{"compound": "WZrC", "space_group": "No. 156", "system": "same cell size and shape as TiWC", "method": "GGA-PBE", "theoretical VBM–CBM gap [eV]": 0.00}
{"compound": "ordered ZnTe0.5Se0.5", "space_group": "No. 115", "method": "revPBE", "remark": "doubtful: it includes the strain energy of another functional's geometry", "alloy formation enthalpy from the F-43m parent compounds ZnSe and ZnTe [meV per atom]": 25.57}
{"compound": "MoTa3C2", "space_group": "No. 156", "method": "PET-MAD-S 1.6 (machine-learned potential)", "bulk modulus B0 [GPa]": 244}
{"compound": "CaC2", "space_group": "No. 139", "system": "at a pressure of 10 GPa", "method": "GGA-PBEsol", "lowest ω_opt(Γ) (< 0 if imaginary) [cm^-1]": 310.8}
{"compound": "zircon-type LuPO4", "method": "GGA-PBE", "theoretical lowest direct band-gap energy E_dir [eV]": 5.887, "measured": "optical gap = 8.6 eV (host exciton creation energy)"}
{"compound": "D022 Al3V", "method": "PET-OMAD-S (machine-learned potential)", "GH [GPa]": 91.05, "VRH Young's modulus [GPa]": 216.1, "elastic constant C11 [GPa]": 216.9, "elastic constant C12 [GPa]": 92.64, "elastic constant C13 [GPa]": 42.10, "elastic constant C33 [GPa]": 247.5}
{"compound": "InN", "system": "+4.5% (0001) biaxial strain", "method": "GGA-PBEsol", "bulk modulus B0 [GPa]": 102, "measured": "unstrained InN (wurtzite, P63mc): bulk modulus = 126 GPa"}
{"compound": "Au", "space_group": "No. 139", "method": "GGA-PBE", "resistivity–mean free path product in the basal plane [10⁻¹⁶ Ω m²]": 8.696, "product of resistivity and electron mean free path along the c direction [10⁻¹⁶ Ω m²]": 8.761}
{"compound": "Cu2O", "space_group": "No. 224", "system": "at a pressure of 16 GPa", "method": "GGA-PBEsol", "lowest ω_opt(Γ) (< 0 if imaginary) [cm^-1]": 49.73}
{"compound": "ZrHfCN", "space_group": "No. 123", "method": "GGA-PBEsol", "elastic constant C13 [GPa]": 108.0, "elastic constant C33 [GPa]": 571.1, "elastic constant C44 [GPa]": 172.7, "Drude ħω_p (rms average over x, y and z) [eV]": 6.252, "in-plane Drude plasma frequency [eV]": 6.109, "intraband plasma energy for polarisation parallel to the c axis [eV]": 6.528}
{"compound": "ordered Ga0.5In0.5N", "space_group": "No. 160", "method": "CHGNet 0.3.0 (machine-learned potential)", "remark": "without LO-TO splitting", "highest Γ-point phonon frequency [cm^-1]": 563}
{"compound": "zinc-blende GaAs", "space_group": "F-43m", "method": "PET-OMAD-S+D3(BJ) (machine-learned potential)", "volume [Å³/atom]": 22.0, "measured": "volume = 22.59 Å³/atom (diffraction)"}
{"compound": "cubic NbC", "system": "uniaxially strained by +0.75% along [001]", "method": "SevenNet-0 (machine-learned potential)", "elastic strain energy [meV per atom]": 0.977, "uniaxial stress (+ tensile, − compressive) [GPa]": 3.638}
{"compound": "zircon-type YAsO4", "space_group": "No. 141", "method": "GGA-PBE", "formation enthalpy [eV atom⁻¹]": -2.35}
{"compound": "InP", "system": "under uniaxial strain of +2% in the [111] direction, other dimensions fixed", "method": "PET-OMat-S+D3(BJ) (machine-learned potential)", "remark": "without LO-TO splitting", "highest Γ-point phonon frequency [cm^-1]": 290, "measured": "unstrained InP (zinc blende (B3), F-43m): highest zone-centre phonon = 306.9 cm⁻¹ (confocal micro-Raman)"}
{"compound": "monteponite (CdO)", "method": "GGA-PBEsol", "aggregate compressional wave velocity VP [km s⁻¹]": 5.088, "transverse sound velocity vt of the polycrystalline aggregate [km s⁻¹]": 2.451, "θD from elastic constants [K]": 348.5, "measured": "Debye temperature = 255 K (NaCl structure, diffraction, divalent-ion scattering factors, X-ray Debye-Waller factors)"}
{"compound": "ordered Ta0.75Nb0.25P", "space_group": "No. 5", "method": "PET-OMAD-S (machine-learned potential)", "transverse sound velocity vt of the polycrystalline aggregate [km s⁻¹]": 3.213, "θD from elastic constants [K]": 427.3}
{"compound": "Cu2Ga", "space_group": "No. 139", "method": "GGA-PBEsol", "theoretical density [g/cm3]": 8.771, "average nearest-neighbor distance [Å]": 2.529, "cell length a [Å]": 3.046, "cell parameter along the c axis [Å]": 8.035, "average of the 10 shortest interatomic distances from the Ga site [Å]": 2.567}
{"compound": "galena (PbS)", "method": "DFT-LDA", "bulk modulus B0 [GPa]": 65, "measured": "bulk modulus = 58.6 GPa (295 K, Voigt-Reuss-Hill average of measured elastic constants)"}
{"compound": "ScKTe2", "space_group": "No. 166", "method": "GGA-PBEsol", "elastic constant C13 [GPa]": 20.43, "elastic constant C33 [GPa]": 55.50, "elastic constant C44 [GPa]": 21.75, "νH": 0.249, "aggregate compressional wave velocity VP [km s⁻¹]": 3.644, "transverse sound velocity vt of the polycrystalline aggregate [km s⁻¹]": 2.105}
{"compound": "ordered ZnTe0.25S0.75", "space_group": "No. 215", "method": "PET-MAD-S 1.6 (machine-learned potential)", "alloy formation enthalpy from the F-43m parent compounds ZnTe and ZnS [meV per atom]": 54.81}
{"compound": "NbLiO2", "space_group": "No. 194", "system": "+0.75% (0001) biaxial strain", "method": "DFT-LDA", "volume [Å³/atom]": 9.2, "measured": "unstrained NbLiO2 (P63/mmc): volume = 9.66 Å³/atom (diffraction)"}
{"compound": "B2 ZrRu", "space_group": "Pm-3m", "method": "AM05", "volume [Å³/atom]": 16.8, "measured": "volume = 17.21 Å³/atom (diffraction)"}
{"compound": "layered LiCoO2", "space_group": "R-3m", "system": "-0.75% biaxial strain in the (0001) plane", "method": "GGA-PBE", "theoretical lowest direct band-gap energy E_dir [eV]": 1.181}